Computed values

At the LDA level, orthorhombic Pd3Rh3Zr2 [Pmmm] (compare: mixture) shows a LDA equilibrium volume of 14.89 Å³/atom, a formation energy in the local density approximation of -0.763 eV per atom and a LDA max. site moment of 0.00 μB.
According to LDA, orthorhombic Al6Mn [Cmcm] (compare: mixture) has a LDA equilibrium volume of 14.63 Å³/atom, a formation energy in the local density approximation of -0.176 eV per atom and a LDA max. site moment of 0.00 μB. In experiments on it, the formation enthalpy is -86.65 kJ/mol.